Computed values

Calculations on BaAgAl2 [R-3m] with PET-OMat-S (machine-learned potential) yield a formation enthalpy of -0.21 eV/atom.
With r2SCAN, we obtain for Ga2PdCaSi [Imm2] a formation enthalpy of -0.62 eV/atom.
Calculations on La6N4SO [C2/m] with r2SCAN yield a formation enthalpy of -1.95 eV/atom.
Calculations on Al2Na6As3P [Cm] with PBEsol (remark: doubtful) yield a mean high-frequency relative permittivity of 7.479 and a polarization-averaged long-wavelength refractive index of 2.735.
Calculations on B2PAs [P-4m2] with r2SCAN yield a lowest optical-branch frequency at the BZ center (negative for an imaginary mode) of 261.0 cm^-1, a directionally averaged lattice thermal conductivity κ_L at 300 K of 408.1 W m⁻¹ K⁻¹, a κ_L (⊥ c, 300 K) of 438.2 W m⁻¹ K⁻¹, a κ_ph ∥ c at 300 K of 347.8 W m⁻¹ K⁻¹ and a direction-averaged lattice contribution to the thermal conductivity at 300 K with every element isotopically pure of 435.8 W m⁻¹ K⁻¹.
With WC, we obtain for CaLaRhCo [Amm2] an electronic density of states near the Fermi level (within about 0.2 eV) of 0.828 states/eV per atom, an average electron speed at the Fermi level of 1.996 10⁵ m/s, a spin polarization ratio near the Fermi energy of -36.00 % and a largest on-site spin moment of 0.671 Bohr magnetons.
Calculations on Sn2Hf [Cmcm] with TM yield a formation enthalpy of -0.41 eV/atom.
Calculations on TaAgCl6 [R-3] with HISS yield a theoretical smallest direct gap of 3.911 eV.
In the lab, SiO2 (amorphous, fused silica) at ambient pressure shows a static permittivity of 3.75 (293 K). With r2SCAN, we obtain for SiO2 (silica) [P21] (at a pressure of 16 GPa) a static relative permittivity of 4.7.
Calculations on Mo2W3Ta2 [R-3m] with BEEF-vdW yield a theoretical bandgap of 0.00 eV.
With PBEsol, we obtain for Al3MoY2 [R-3m] an electronic density of states near the Fermi level (within about 0.2 eV) of 0.772 states/eV per atom, a G_H of 60.36 GPa, a modulus of elasticity (Hill average) of 150.5 GPa, an elastic stiffness coefficient c11 of 167.0 GPa, an elastic stiffness coefficient c12 of 53.76 GPa and an elastic stiffness coefficient c13 of 65.46 GPa.
Calculations on Co2NiGe2 [R3m] with r²SCAN-L yield a theoretical bandgap of 0.00 eV.
Calculations on TiSe (titanium monoselenide) [P-6m2] (lattice parameters set to TiS values) with PBEsol (remark: without LO-TO splitting) yield a top zone-centre optical mode of 371 cm^-1.
With rVV10, we obtain for Bi2Te5 [C2/m] (remark: without LO-TO splitting) a top zone-centre optical mode of 134 cm^-1.
Calculations on Sn4Rh4Ca3Sr [I4mm] with HISS yield an atomic volume of 23.8 A^3/atom.
Calculations on Ni2IrCo5Si4 [I-42m] with PET-OMat-S (machine-learned potential) yield a G_H of 59.52 GPa, a modulus of elasticity (Hill average) of 161.2 GPa, a frequency of the highest optical mode at Γ in the computed cell of 434.1 cm^-1, a mixing enthalpy with respect to P-4m2 Ir3NiSi2 and P-4m2 Co3NiSi2 of 4.118 meV per atom, a Poisson's ratio (Hill) of 0.354 and a polycrystalline longitudinal elastic wave velocity v_l of 5.808 km/s.
Calculations on Bi2Sn2S5 [Cm] with r2SCAN (remark: doubtful: the gap is so narrow that the bands may be inverted) yield a harmonic mean of the directional hole effective masses of 0.324 m₀.
When CaF2 (Fm-3m) is measured, the smallest direct gap is 12.1 eV (far-UV reflectance). With B3PW91, we obtain for cubic calcium fluoride (starting from the Immm structure) a theoretical smallest direct gap of 9.985 eV.
Calculations on CdSr2AsSb [Cmc21] with mBJ yield a theoretical bandgap of 1.05 eV.
Calculations on NbLaCa2O6 [I4/m] with r2SCAN yield a theoretical bandgap of 3.45 eV.
With optB88-vdW, we obtain for La3In2Ge [P-3m1] (remark: doubtful: it includes the strain energy of another functional's geometry) a formation enthalpy of -0.60 eV/atom.
With r²SCAN+rVV10+SOC, we obtain for BiSn2In2Sb [P-4m2] (remark: doubtful: the cell and its end members may not have kept one structure) a mixing enthalpy with respect to F-43m InSnBi and F-43m InSnSb of -3.299 meV per atom.
Calculations on AlTiGe [P-62m] with LDA (remark: doubtful: it includes the strain energy of another functional's geometry) yield a formation enthalpy of -0.38 eV/atom.
As measured, unstrained TeO2 (P41212) has a static permittivity of 23.4 (single crystal, 298 K). With r2SCAN, we obtain for TeO2 (tellurium dioxide) [C2] (-1.5% (100) biaxial strain) a static relative permittivity of 17.1.